Simulation summary

Formula	Space group	expt.	Method	Volume [Å³/atom]
Cs₁₃Fe₁₇O₃₂	I4̄, No. 82	-	r2SCAN+U	18.0
LaTa5N4	C2/m	-	r²SCAN	13.7
Sc₂Re	Fd3̄m, No. 227	-	r²SCAN	20.0
YZn₃GaBi₄	P3̄, No. 147	-	r2SCAN+rVV10	25.7
Ta3SiBi2	C2	-	r2SCAN+rVV10	23.0
Ga₂RuOS₂	Pc, No. 7	-	r2SCAN+rVV10	17.9
LiAgGeO₂	P1, No. 1	-	r²SCAN	11.3
Sr₅Mn₂O₉	C2/m, No. 12	-	r2SCAN+U	13.5
W3RhP2	P42/mmc	-	r2SCAN+rVV10	14.7
BeSnN2	Pmc21	-	r2SCAN+rVV10	10.9
Tm₃Os	Pnma, No. 62	-	r2SCAN+rVV10	24.8
Na4SnO4	P-421c	Na4SnO4 (P-1): volume 15.05 Å³/atom (293 K, diffraction)	r²SCAN	13.7
Mn₂FeCo	P4/mmm, No. 123	-	r²SCAN	12.1
Mg₂MnWN₄	Pmn2₁, No. 31	-	HSE06	12.9
HfP2Se7	Fdd2	-	r2SCAN+rVV10	30.2
potassium diiodoargentate(I) (KAgI₂)	P4̄2₁m, No. 113	-	r2SCAN+rVV10	39.1